DFT results

* AgCrTe$_2$ in P-3m1: HSE03 maximum site-projected spin moment 3.559 μB
* ordered Ge$_{0.25}$Si$_{0.75}$O$_2$ in R3m: DFT-PBEsol cell volume per atom 18.2 Å³ per atom
* ordered Cd$_{0.5}$Hg$_{0.5}$Br$_2$ in C2/m: DFT (LDA) electron effective mass 0.23 m₀
* CSi$_7$ in P3m1: r2SCAN+rVV10 D(E) averaged from about 0.2 eV below to about 0.2 eV above E$_F$ 0.066 states/eV per atom
* Mg$_3$NiC$_4$ in Immm: DFT-PBEsol cell volume per atom 10.5 Å³ per atom
* NiSnO$_2$Cl$_2$, two-dimensional crystal: PBE+U maximum site-projected spin moment 1.731 μB
* MgCuPCl in R3m: DFT (LDA) formation enthalpy -0.75 eV per atom
* TiSi$_3$C$_4$ in P3m1: MACE-MPA-0 (machine-learned potential) lowest ω$_{opt}$(Γ) (< 0 if imaginary) 118.7 cm⁻¹
* orthorhombic NbPO5 in Pnma, +1% uniaxial strain along [100]: DFT-PBEsol cell volume per atom 14.7 Å³ per atom [lab value: unstrained NbPO5 (Pnma): volume 14.25 Å³/atom (diffraction)]
* TaNbTi2Si4 in Pmmm, at 2.5 GPa: PET-OMat-S (machine-learned potential) cell volume per atom 15.2 Å³ per atom
* delta-HfN, (001) biaxial strain, ε = -1.6%: PET-OMat-S (machine-learned potential) cell volume per atom 11.4 Å³ per atom [lab value: unstrained HfN (Fm-3m): volume 11.53 Å³/atom (diffraction)]
* ordered Sn$_{0.25}$Si$_{0.25}$Ge$_{0.5}$ in P3m1, +2.4% uniaxial deformation along [11-20], cell otherwise fixed: GFN1-xTB (tight binding) (remark: without LO-TO splitting) top zone-centre optical mode 368 cm⁻¹
* InGaSe2 in P-6m2, -1.6% biaxial strain in the (0001) plane: GLLB-SC electron effective mass 0.14 m₀
* h-ScN in P63/mmc: SCAN cell volume per atom 13.4 Å³ per atom [lab value: ScN (Fm-3m): volume 10.94 Å³/atom (diffraction)]
* MgPbAs$_2$ in P3m1: DFT (LDA) theoretical band gap 0.00 eV
* GaAl$_2$N$_3$ in P3m1, +3% uniaxial deformation along [0001]: DFT-PBE electron effective mass 0.22 m₀
* ordered AlTe$_{0.5}$Se$_{0.25}$S$_{0.25}$ in Pm: DFT-PBE theoretical min. direct gap 1.555 eV
* awaruite (FeNi$_3$), (001) biaxial strain, ε = -2%: DFT-PBEsol cell volume per atom 10.4 Å³ per atom [lab value: unstrained FeNi3 (Pm-3m): volume 11.14 Å³/atom (diffraction)]
* In3GaN4 in P3m1: LAK theoretical band gap 0.47 eV
* Fe2P-type Pt$_2$Ge, +2.25% uniaxial deformation along [1-100], cell otherwise fixed: PET-OMAD-S (machine-learned potential) E$_{strain}$ 5.849 meV/atom, tension-positive uniaxial stress 5.156 GPa
* HgPbTe$_2$ in P-4m2: DFT-PBE cell volume per atom 42.7 Å³ per atom
* Ba$_3$In$_2$O$_3$Se$_3$ in Imm2: PBE+D3 cell volume per atom 25.7 Å³ per atom
* ZrSe$_2$ in P2$_1$/c: HSEsol theoretical min. direct gap 1.378 eV [lab value: ZrSe2 (P-3m1): smallest direct gap 1.61 eV]
* SnS in Pnma: DFT-PBE cell volume per atom 25.6 Å³ per atom [lab value: volume 24.19 Å³/atom (diffraction)]